First-principles data

Formula	Symmetry	Functional	Result	experimental value
YTiOsO6	P312	HSE06	calculated minimum direct energy gap 2.75 eV; calculated band gap including spin-orbit coupling 2.46 eV; mass per unit volume 6.40 g/cm³; energy relative to competing phases 3 meV atom⁻¹	-
CdZnSeS	R3m	HSE06	calculated minimum direct energy gap 1.63 eV	Cd0.5Zn0.5S0.5Se0.5 (wurtzite, P63mc): band gap = 2.43 eV (film, 300 K, optical transmission)
orthorhombic KMgPO4·H2O	Pmn21	HSE06	calculated minimum direct energy gap 6.97 eV	-
tetragonal ZnAl2SnSb4	I-42m	HSE06	calculated minimum direct energy gap 1.16 eV	-